First-principles data

We ran GGA-PBEsol on Rb₄SeTe in R3̄m and found that its B_0 is 14 GPa.
We ran HISS on La2Zn2I in P-6m2 and found that its density of states N(E) averaged over approximately E_F ± 0.2 eV is 0.776 states/eV per atom.
When Ca₂AuCuP₂ in P6̄m2 (+1% equibiaxial strain in (101̄0), other strain components zero) is calculated with SevenNet-0 (machine-learned potential), the E(ε) − E(0) is 1.895 meV/atom and the mean in-plane stress σ_∥ (positive = tensile) is 1.482 GPa.
When Ba₃Mg₂As₄ in C2/m (P = 3 GPa) is calculated with r2SCAN meta-GGA, the lowest q = 0 optical phonon frequency ν_opt (minus sign if imaginary) is 61.81 cm-1.
When Eu₄MgSe₂Te₃ in R3m is calculated with GGA-PBEsol, the calculated E_gap is 0.00 eV.
We ran HSE06 hybrid DFT on CsHO in Cmc2₁ (remark: without LO-TO splitting) and found that its top zone-centre optical mode is 3754 cm-1.
We ran HISS on Hf₂O in P3̄m1 and found that its density of states N(E) averaged over approximately E_F ± 0.2 eV is 0.173 states/eV per atom and its mean magnitude of the group velocity on the Fermi surface is 8.189 10⁵ m/s.
When CaPdZnGe in R3m is calculated with r²SCAN+D3(BJ)-ATM, the ρλ figure of merit for basal-plane transport is 13.44 10⁻¹⁶ Ω m² and the ρ_0λ along c is 17.54 10⁻¹⁶ Ω m².
When palladosilicide (palladium silicide) is calculated with HSE06 hybrid DFT, the mean atomic volume is 14.0 Å³ per atom. In the lab, Pd2Si (P-62m) shows a volume of 13.94 Å³/atom (diffraction).
When V₂Ti₂CN in Pm is calculated with PET-OMat-S (machine-learned potential), the lowest q = 0 optical phonon frequency ν_opt (minus sign if imaginary) is 134.7 cm-1.
When SrCaHf₂O₆ in Imm2 is calculated with r2SCAN meta-GGA (remark: without LO-TO splitting), the top zone-centre optical mode is 816 cm-1.
When ZrTiPt₂Si₂ in P4̄m2 is calculated with PET-OMAD-S (machine-learned potential), the heat of formation is -1.01 eV/atom.
We ran r2SCAN meta-GGA on Cu₂SiS₂Se in Imm2 and found that its lowest q = 0 optical phonon frequency ν_opt (minus sign if imaginary) is 72.30 cm-1, its lattice thermal conductivity at 300 K, averaged over x, y and z is 5.053 W/m-K and its mean phonon thermal conductivity κ_ph at 300 K, excluding phonon-isotope scattering is 5.112 W/m-K.
We ran SOGGA on MgHfNi₂ in Fm3̄m and found that its lowest q = 0 optical phonon frequency ν_opt (minus sign if imaginary) is 141.8 cm-1.
We ran vdW-DF-cx on SrLaAsS in R3m (applied [112̄0]–[0001] shear of +5.4%) and found that its calculated E_gap is 0.58 eV.
We ran HLE17 on PtCo₂Pd in P4mm (at the lattice parameters of FeCo₂Pd) and found that its density of states N(E) averaged over approximately E_F ± 0.2 eV is 0.739 states/eV per atom, its mean magnitude of the group velocity on the Fermi surface is 4.333 10⁵ m/s, its degree of spin polarisation around E_F is -67.20 % and its largest local magnetic moment (spin contribution) is 1.828 μB.
When BaCu2GeS3Se in P1 is calculated with GGA-PBEsol, the elastic Debye temperature θ_D is 243.1 K.
We ran SevenNet-0+D3(BJ) (machine-learned potential) on SrMg5P4 in P-3m1 and found that its elastic stiffness constant C44 is 33.10 GPa, its polycrystalline Poisson's ratio ν (Hill average) is 0.297, its polycrystalline longitudinal sound velocity is 6.207 km s⁻¹, its transverse sound velocity v_t of the polycrystalline aggregate is 3.338 km s⁻¹ and its elastic Debye temperature θ_D is 404.9 K.
When IrPd₃Al₄ in P4/mmm is calculated with r²SCAN-L (remark: doubtful: it includes the strain energy of another functional's geometry), the heat of formation is -0.85 eV/atom.
When Y3TiO in Pm-3m is calculated with r2SCAN meta-GGA, the mean atomic volume is 22.5 Å³ per atom.
We ran HSE06 hybrid DFT on Ga₂Al₂N₃P in P3m1 (remark: doubtful: it includes the strain energy of another functional's geometry) and found that its heat of formation is -0.71 eV/atom.
We ran WC on Cs₂AuBr in R3̄m (at the lattice parameters of Cs₂AuCl) and found that its calculated lowest direct band-gap energy E_dir is 3.238 eV.
When La4Hf in R-3m (at 2 GPa) is calculated with OFR2, the mean atomic volume is 29.4 Å³ per atom.
We ran vdW-DF-C09 on La₂PtAu in Amm2 (remark: doubtful: it includes the strain energy of another functional's geometry) and found that its heat of formation is -0.94 eV/atom.